Computed values

HSE06 predicts that M-type lutetium orthotantalate has a calculated band-gap energy of 5.75 eV.
AK13 gives tetragonal Ga₂In₅P₇ (space group I-4m2, tetragonal) a calculated band-gap energy of 1.81 eV.
mTASK predicts that monoclinic Tl₂Fr₂I₃Br (space group Pm, monoclinic) has a calculated band-gap energy of 5.44 eV.
HSE06 gives kesterite ZnAg₂SiS₄ a calculated band-gap energy of 2.86 eV. As measured, ZnAg2SiS4 (monoclinic, Pc) has a band gap of 3.28 eV (direct).
HSE06 gives trigonal PbCs₂F₆ (space group P-3m1, trigonal) (at 1.5 GPa) a calculated band-gap energy of 5.92 eV.
r2SCAN predicts that CsRbCu4V2S8 (space group Pm) has a calculated band-gap energy of 1.29 eV.
sX-LDA gives LaYO2Te (space group I4mm) a calculated band-gap energy of 1.95 eV.
HSE06 gives orthorhombic AlAuTa₂ (space group Cmm2, orthorhombic) a calculated band-gap energy of 0.00 eV.
HISS predicts that hexagonal TiZrNSe (space group P-6m2, hexagonal) has a calculated band-gap energy of 0.00 eV.
HSEsol gives rock-salt zirconium(III) nitride (space group Fm-3m, cubic) a calculated band-gap energy of 0.00 eV. In experiments on ZrN (Fm-3m), the band gap is 0 eV (a metal, no gap).
sX-LDA predicts that trigonal Ge₃S₄Te₂ (space group P3m1, trigonal) has a calculated band-gap energy of 0.00 eV.
PBEsol0 predicts that trigonal ZnBeS₂ (space group P3m1, trigonal) has a calculated band-gap energy of 4.82 eV.
HSEsol predicts that In3NPAs (space group P3m1) has a calculated band-gap energy of 0.00 eV.
r²SCAN+rVV10 gives hexagonal TeAsCl (space group P6₃mc, hexagonal) a calculated band-gap energy of 1.35 eV.
PBEsol gives cubic Cu₂Ge (space group Fm-3m, cubic) a calculated band-gap energy of 0.00 eV.
HSE06 gives rhombohedral Mg₂SSe (space group R-3m, rhombohedral) a calculated band-gap energy of 2.88 eV.
HSE06 predicts that ScInAl2N4 (space group C2/m) (+0.8% biaxial strain in the (100) plane) has a calculated band-gap energy of 3.17 eV.
HSE06 gives triclinic Y₄SeS₅ (space group P-1, triclinic) a calculated band-gap energy of 2.50 eV.
PBEsol predicts that Lu2In (space group P63/mmc) has a calculated band-gap energy of 0.00 eV.
HSE06 gives trigonal RbCsTeF₆ (space group P3, trigonal) (-1% biaxial strain in the (0001) plane) a calculated band-gap energy of 6.16 eV.
DD-RSH-CAM predicts that monoclinic GaAuCs₂H₆ (space group Cm, monoclinic) has a calculated band-gap energy of 5.51 eV.
PBE0-1/3 gives orthorhombic Cu₂SiS₃ (space group Cmc2₁, orthorhombic) a calculated band-gap energy of 3.90 eV. Measurements on Cu2SiS3 (Cc) find a band gap of 2.56 eV (powder).
HSE03 gives rhombohedral ScAgSe₂ (space group R-3m, rhombohedral) a calculated band-gap energy of 1.70 eV.
HSE06 predicts that MgCd2S3 (space group P3m1) has a calculated band-gap energy of 2.53 eV.
HSE06 gives NaLiMgSe2 (space group P3m1) a calculated band-gap energy of 3.13 eV.
r2SCAN gives tetragonal Al₇CuBa₂ (space group P-4m2, tetragonal) a calculated band-gap energy of 0.00 eV.
DSH predicts that triclinic C₅H₃ClN₂O₂ (space group P1, triclinic) (at 4 GPa) has a calculated band-gap energy of 4.58 eV.
HSE06 gives monoclinic TiVSiGe₃ (space group C2, monoclinic) a calculated band-gap energy of 0.00 eV.
HSE06+D3(BJ) predicts that 1T-VTe2 (space group P-3m1) (-4.5% biaxial strain in the (0001) plane, other dimensions held) has a calculated band-gap energy of 0.00 eV.
HSE06 gives trigonal CaBa₂S₃ (space group P-3m1, trigonal) a calculated band-gap energy of 3.08 eV.
r²SCAN+SOC gives orthorhombic AlGa₄As₂Sb₃ (space group Imm2, orthorhombic) a calculated band-gap energy of 0.34 eV.
HSE06 gives tetragonal In₂ScYN₄ (space group P4/mmm, tetragonal) a calculated band-gap energy of 0.95 eV.